Simulation summary

crystal & symmetry & case & theory & cell volume per atom [Å³ per atom] & expt. \\
\hline
ordered Sr0.5Ca0.5Cl2 & Cmmm & - & LDA & 28.8 & - \\
Rh4SiP & R-3m & - & r2SCAN & 14.2 & - \\
Ta2O5 & C2/m & (100) biaxial strain, ε = -2% & r2SCAN & 17.0 & unstrained Ta2O5 (Pmmm): volume = 12.73 Å³/atom (diffraction) \\
Ca4Pt & P2/m & - & PET-OMat-S (machine-learned potential) & 36.7 & - \\
CaAg4P2 & Cmmm & - & LDA & 17.2 & - \\
Co3NiSi8 & Pm-3m & +4.5% biaxial strain in the (110) plane & r2SCAN & 13.2 & - \\
InAl4P3As2 & I-4m2 & - & PET-OMAD-S (machine-learned potential) & 22.3 & - \\
Sr3Bi2Se6 & R-3m & -0.5% uniaxial strain along [1-100] & r2SCAN+D3(BJ) & 29.7 & - \\
Cd2Sn3O8 & C2/m & at 3 GPa & vdW-DF2 & 14.9 & - \\
K2MgSiS4 & I-42m & - & r2SCAN+D3(BJ)-ATM+SOC & 22.9 & - \\
full-Heusler HfPd2Sn & - & (001) biaxial strain, ε = +1.6% & BEEF-vdW & 18.2 & - \\
LiNbOsGe & F-43m & - & MACE-MPA-0+D3(BJ) (machine-learned potential) & 14.0 & - \\
ZrNbAs & I4/mmm & (001) biaxial strain, ε = +0.8% & PET-OMAD-S (machine-learned potential) & 18.1 & - \\
AsSeI & P2_1/m & - & HSE06+D3(BJ) & 28.3 & AsSeI (P21/c): volume = 30.09 Å³/atom (diffraction) \\
LaAuS2 & Pnnm & - & SevenNet-l3i5 (machine-learned potential) & 26.3 & - \\
cubic ReO3 & Pm-3m & 6 GPa & HSE06 & 12.7 & ReO3 (Pm-3m) at ambient pressure: volume = 13.02 Å³/atom (diffraction) \\